Rb2SrCd2S4 [#12] ((001) plane strained biaxially by +2%) was studied in r2SCAN meta-GGA, where its calculated smallest direct gap equals 2.080 eV.
When unstrained MgTe (F-43m) is measured, the band gap is 3.6 eV. zinc-blende magnesium telluride (-3.6% [001] uniaxial strain) was studied in WC, where its calculated smallest direct gap equals 2.229 eV.
magnesium boron nitride [#176] (under an applied pressure of 12 GPa) was studied in HSE06 hybrid DFT, where its calculated smallest direct gap equals 4.178 eV.
Ca2MgBiAs [#36] was studied in rev-vdW-DF2, where its calculated smallest direct gap equals 0.881 eV.
Measurements on CdS (wurtzite, P63mc) find a band gap of 2.45 eV. Within HSE12, cadmium sulfide [#160] is found to have a calculated smallest direct gap of 2.458 eV.
Within mBJ, KMgCuS2 [#13] is found to have a calculated smallest direct gap of 3.067 eV.
In experiments on ZnTe (P63mc), the band gap is 2.3 eV (nanostructure, micro-photoluminescence of single nanowires at room temperature). Within DD-RSH-CAM, wurtzite zinc telluride [#186] ((11-20) plane strained biaxially by +2%) is found to have a calculated smallest direct gap of 2.205 eV.
RbLi2SbBr6 [#148] was studied in DSH, where its calculated smallest direct gap equals 5.003 eV.
Within HSE06 hybrid DFT, Ba3SrO4 [#221] (strained +4.5% in shear between [110] and [001]) is found to have a calculated smallest direct gap of 3.434 eV.
CaCuTeF [P4/nmm] (+1.5% biaxial strain in the (001) plane, other dimensions held) was studied in r2SCANh, where its calculated smallest direct gap equals 2.709 eV, its E(ε) − E(0) equals 3.869 meV/atom and its average in-plane stress (tensile positive) equals 2.117 GPa.
GeSnS2Se2 [#8] (same cell size and shape as ZrSnS2Se2) was studied in r2SCAN+rVV10, where its calculated smallest direct gap equals 0.703 eV.
otavite (cadmium carbonate) (under an applied pressure of 1.5 GPa) was studied in HSE06 hybrid DFT, where its calculated smallest direct gap equals 5.389 eV.
Within HSE06 hybrid DFT, KInCl3 [#146] is found to have a calculated smallest direct gap of 3.376 eV.
Within r2SCAN meta-GGA, In3GaP3As [#6] (-2.25% biaxial strain parallel to (001), zero out-of-plane strain) is found to have a calculated smallest direct gap of 1.040 eV.
Ba3Bi2 [#148] was studied in r2SCAN+D4, where its calculated smallest direct gap equals 0.187 eV.
MgCu2GeTe3Se [#8] (same cell size and shape as MgCu2SiTe3Se) was studied in DFT (PBEsol), where its calculated smallest direct gap equals 0.190 eV.
When unstrained MgGeP2 (sphalerite, F-43m) is measured, the band gap is 2.0 eV. Within HSE06 hybrid DFT, MgGeP2 [I-42d] (+2.4% uniaxial strain along [001]) is found to have a calculated smallest direct gap of 2.307 eV.
Mg3CdS4 [P-43m] (-2.25% uniaxial strain along [001]) was studied in HSE06 hybrid DFT, where its calculated smallest direct gap equals 3.712 eV.
Within DFT (PBEsol), Ca2Y2AgAuSe2Te4 [#38] is found to have a calculated smallest direct gap of 0.730 eV.
Within DFT (PBEsol), K3AlP2 [Ibam] is found to have a calculated smallest direct gap of 0.913 eV.
ScInAu2O6 [#10] was studied in HISS+SOC, where its calculated smallest direct gap equals 3.123 eV.
Within HSE06 hybrid DFT, cubic rubidium magnesium chloride ((110) plane strained biaxially by -1%) is found to have a calculated smallest direct gap of 6.061 eV, an E(ε) − E(0) of 1.095 meV/atom and an average in-plane stress (tensile positive) of -0.702 GPa.
Experimentally, GaN (P63mc) has a band gap of 3.5 eV (hexagonal, 0 K). Within GAM, hexagonal gallium nitride is found to have a calculated smallest direct gap of 1.743 eV.
Within DFT-LDA, brownmillerite-type dicalcium aluminate is found to have a calculated smallest direct gap of 3.751 eV.
Within DFT (PBEsol), Rb2SF4Cl2 [#87] is found to have a calculated smallest direct gap of 2.236 eV.
Ti3N2O3 [#63] was studied in HSE06 hybrid DFT, where its calculated smallest direct gap equals 2.893 eV.
SrCdSbH [#156] (same cell size and shape as SrZnSbH) was studied in HSE06 hybrid DFT, where its calculated smallest direct gap equals 2.547 eV.
When BP (F-43m) is measured, the smallest direct gap is 4.25 eV (film, photo- and electroreflectance). Within r2SCAN+rVV10, boron phosphide [#187] (uniaxial [1-100] strain of -3%, laterally clamped) is found to have a calculated smallest direct gap of 0.900 eV.
Within Hartree-Fock, K2H6SiO6 [#148] is found to have a calculated smallest direct gap of 15.91 eV.
CaO3 [#41] ((001) plane strained biaxially by +1.5%) was studied in PBE0, where its calculated smallest direct gap equals 5.340 eV.
Within r2SCAN+D3(BJ), AlPSiS [#156] (same cell size and shape as AlAsSiS) is found to have a calculated smallest direct gap of 2.273 eV.
CsRbS [F-43m] was studied in HSE06 hybrid DFT, where its calculated smallest direct gap equals 3.372 eV, its shear modulus (VRH average) equals 6.41 GPa, its modulus of elasticity (Hill average) equals 17.14 GPa, its elastic stiffness c11 equals 30.03 GPa, its elastic stiffness c12 equals 11.16 GPa and its elastic stiffness c44 equals 4.93 GPa.